Simulation summary

| Compound | Space group | Case | Functional | Remark | Result | observed |
|---|---|---|---|---|---|---|
| monoclinic InGa2As3 | Cc, No. 9 | - | r²SCAN+rVV10 and r²SCAN | - | stiffness coefficient c46 -11.6 GPa | - |
| rhombohedral Ti2AlC | R3m, No. 160 | Ti(2p) photoemission peak, reference: titanium, in space group 194 | r²SCAN | - | electron binding energy with the Fermi level taken as zero 453.81 eV; XPS binding energy shift 0.01 eV; initial-state shift -0.25 eV; final-state contribution to the CLS 0.26 eV | - |
| tetragonal RbCuBr3 | I4/mmm, No. 139 | - | r²SCAN+rVV10 | may be too low, without LO-TO splitting | upper limit of the phonon spectrum 269 cm^-1 | - |
| orthorhombic BaSrMgAsP | Cmc21, No. 36 | - | r²SCAN+rVV10 | - | upper limit of the phonon spectrum 342 cm^-1; highest zone-center longitudinal optical phonon frequency 342 cm^-1; average phonon frequency 157 cm^-1; θD (from mean phonon frequency) 301 K; maximum phonon gap 0 cm^-1; E_ZPE 29.2 meV atom⁻¹ | - |
| NaGe2N3 | Cmc21 | - | r²SCAN | - | upper limit of the phonon spectrum 996 cm^-1; highest zone-center longitudinal optical phonon frequency 996 cm^-1; average phonon frequency 418 cm^-1; θD (from mean phonon frequency) 802 K; maximum phonon gap 120 cm^-1; E_ZPE 77.7 meV atom⁻¹ | - |
| tetragonal Sr4BiSbO | I4mm, No. 107 | - | r²SCAN+rVV10 | - | average phonon frequency of the Sr atoms 111 cm^-1; average phonon frequency of the Bi atoms 69 cm^-1; average phonon frequency of the Sb atoms 97 cm^-1; average phonon frequency of the O atoms 291 cm^-1 | - |
| orthorhombic SrY2S4 | Pnma, No. 62 | at 300 K | r²SCAN | - | lattice contribution to the thermal conductivity parallel to a 1.5 W/mK; lattice thermal conductivity along the b axis 3.9 W/mK; phonon thermal conductivity parallel to c 2.1 W/mK | - |
| Cs2NaCrF6 | R-3m | - | r²SCAN+U | - | average volume per atom 17.0 Å3/atom | volume = 16.88 Å³/atom (diffraction) |
| rhombohedral MgZrN2 | R-3m, No. 166 | - | r²SCAN | - | mass-specific isochoric heat capacity at 298 K 0.529 J/(g K) | - |
| SrSi7N10 | Pc | at 600 K | r²SCAN | - | lattice thermal conductivity (kL) 2.8 W/mK; lattice thermal conductivity κl in the absence of isotopic disorder 2.8 W/mK; κL at 100 nm grain size 2.7 W/mK; thermal diffusivity α (lattice only) 0.97 mm²/s; CV 2.91 MJ/(m³ K); heat-capacity-weighted relative anharmonic linewidth (% of phonon frequency) 3.2 | - |
| monoclinic Mg3SeS2 | Cc, No. 9 | - | r²SCAN | signs depend on the cell's orientation | piezo constant e31 0.16 C/m²; piezo constant e32 0.16 C/m²; piezo constant e33 -0.32 C/m²; piezo constant e35 0.00 C/m² | - |
| rhombohedral Ca3SF3 | R-3, No. 148 | at 300 K | r²SCAN | - | 50% quantile of the κL-weighted phonon frequency distribution 76 cm^-1; 90% quantile of the κL-weighted phonon frequency distribution 174 cm^-1 | - |